First-principles data

KLi2GdN2 in P-3m1 / DFT-r2SCAN / net magnetization: 1.17 Bohr magnetons per atom
cubic NaLiTe in No. 216 / DFT-r2SCAN / formation energy per atom: -1.06 eV atom⁻¹
cubic Cs2TlBi in No. 225 / r²SCAN+rVV10 / theoretical density: 6.29 g cm⁻³ / decomposition energy ΔEd (compound minus competing phases): 228 meV atom⁻¹ / E_coh per atom: 1.84 eV atom⁻¹
ThCo5 in P6/mmm / DFT-PBE / atomic volume: 14.2 Å³ per atom [measured: volume = 14.43 Å³/atom (diffraction)]